Simulation summary

Q: What does r2SCAN meta-GGA give for Rb2LiInF6 [C2/c] (no spin)?
A: The energy of formation is -2.96 eV/atom.

Task: estimate the r²SCAN+rVV10 result for KBiO2 [R-3m].
Answer: density 6.78 g/cm³ and cohesive energy 3.72 eV/atom

Q: What does DFT (PBE) give for FeBe5 [F-43m]?
A: The shear modulus is 120 GPa and the Young's modulus is 281 GPa.

Task: estimate the r²SCAN+rVV10 result for CaHg6F8 [R-3m].
Answer: net moment 0.00 μB/atom

Q: What does r²SCAN linear response give for Sr2CrRuO6 [R-3] (transition: Curie)?
A: The Curie-Weiss temperature by linear response is -826 K and the magnon bandwidth by linear response is 154 meV.

Q: What does r²SCAN+U give for NiFeO(AsO4) [C2/m]?
A: The density is 4.41 g/cm³ and the energy above competing phases is 4 meV/atom.

Task: estimate the r²SCANh result for Li5CuO3 [Imm2].
Answer: theoretical least direct gap 2.96 eV, density 3.20 g/cm³ and energy above competing phases 128 meV/atom

Q: What does r²SCAN+U give for Na3CrO4 [I-42m]?
A: The net moment is 0.00 μB/atom.

Q: What does HSE06 hybrid DFT give for Lu3ZnGa3Si2O14 [P321]?
A: The volume is 11.6 Å³/atom.

Q: What does r²SCAN+rVV10 give for Tl2HgSe4 [Pmn21]?
A: The volume is 29.2 Å³/atom.

Task: estimate the r²SCAN+rVV10 result for Cs2VF6 [P-3m1].
Answer: density 4.54 g/cm³, energy above competing phases -46 meV/atom and cohesive energy 4.61 eV/atom

Task: estimate the r2SCAN meta-GGA result for CASN [Cc].
Answer: density 3.25 g/cm³, energy above competing phases -27 meV/atom and cohesive energy 5.65 eV/atom
Experimentally, CaAlSiN3 (Cmc21) has a density of 3.26 g/cm³ (Eu2+-activated phosphor).

Q: What does DFT (PBE) give for Pt5B4 [Cmcm]?
A: The bulk modulus is 188 GPa.

Q: What does r2SCAN meta-GGA give for PtMoO4 [C2/c]?
A: The theoretical least direct gap is 1.49 eV.

Q: What does r2SCAN meta-GGA give for protactinium(V) oxide [I4/m]?
A: The net moment is 0.00 μB/atom.

Q: What does r²SCAN+rVV10 give for Mn2CrHf2N5 [Cmc21]?
A: The volume is 11.5 Å³/atom.

Q: What does r²SCAN+D4 give for germanium diiodide [P63mc]?
A: The volume is 36.3 Å³/atom.
As measured, GeI2 (P-6m2) has a volume of 32.94 Å³/atom (diffraction).

Q: What does r²SCAN+rVV10 give for Li4MnNH3 [Pmmn]?
A: The net moment is 0.00 μB/atom.

Q: What does r²SCAN+rVV10 give for cadmium selenate [Cmcm]?
A: The volume is 13.9 Å³/atom.

Q: What does r2SCAN meta-GGA give for V2Be3As [P63/mmc]?
A: The energy of formation is -0.31 eV/atom.

Q: What does r2SCAN meta-GGA give for Mg2Ni6BH [P63mc]?
A: The volume is 10.4 Å³/atom.

Task: estimate the r2SCAN meta-GGA result for LaNi3Be2 [P6/mmm].
Answer: bulk modulus 129 GPa

Task: estimate the r2SCAN meta-GGA result for Li2NiGa3 [P-3m1].
Answer: density 5.95 g/cm³, energy above competing phases 96 meV/atom, cohesive energy 3.01 eV/atom and states at Fermi level 0.33 per eV per atom

Task: estimate the r2SCAN meta-GGA result for K3NiSiO5 [Cmc21].
Answer: density 2.82 g/cm³, energy above competing phases 68 meV/atom and cohesive energy 4.60 eV/atom